Within PW91, L12 Pd3Fe [Pm-3m] (+1.2% biaxial strain in the (001) plane) is found to have a calculated band gap of 0.00 eV. In the lab, unstrained Pd3Fe (Pm-3m) shows a band gap of 0 eV (a metal, no gap).
Within rVV10, NbMo [Cmmm] is found to have a calculated band gap of 0.00 eV.
BST50 (BaSrTi2O6) [P4/mmm] was studied in LAK, where its calculated band gap equals 2.32 eV. As measured, Ba0.5Sr0.5TiO3 (alloy, Pm-3m) has an optical gap of 3.2 eV (film, spin-coated at 8000 rpm on Si(100), annealed 850 C, reflectance Tauc plot).
Zn8S5Se3 [P3m1] ([1-100] axis strained by +2%, remaining dimensions unchanged) was studied in HSE06@PBE, where its calculated band gap equals 2.39 eV.
2H-silver gallium oxide was studied in PBE0+D4, where its calculated band gap equals 2.94 eV. Experimentally, AgGaO2 (R-3m) has an optical gap of 2.38 eV (optical onset).
Cd3MgZn2O6 [P31m] (uniaxially strained by +1% along [11-20]) was studied in r2SCAN+D3(BJ)-ATM, where its calculated band gap equals 0.76 eV.
Within mBJ, 8H-zinc sulphide [P63mc] is found to have a calculated band gap of 3.75 eV. Measurements on ZnS (P63mc) find a band gap of 3.83 eV (8H).
Within rSCAN, Sc2O2S [I4/mmm] (on the lattice of Sc2O2Se) is found to have a calculated band gap of 2.02 eV.
HfTa2NbC4 [Cm] (biaxially strained by -2.25% in the (001) plane, cell otherwise fixed) was studied in r2SCAN meta-GGA, where its calculated band gap equals 0.00 eV.
NaBaCeSbO6 [F-43m] (uniaxially strained by -1.5% along [111]) was studied in r2SCANh, where its calculated band gap equals 3.43 eV.
Within vdW-DF-cx, GaAlSe3 [C2/m] (at 2 GPa) is found to have a calculated band gap of 0.29 eV.
Sr2ZrSnO6 [I4/m] ((100) in-plane biaxial strain of -0.8%) was studied in HSE06@PBE, where its calculated band gap equals 6.14 eV.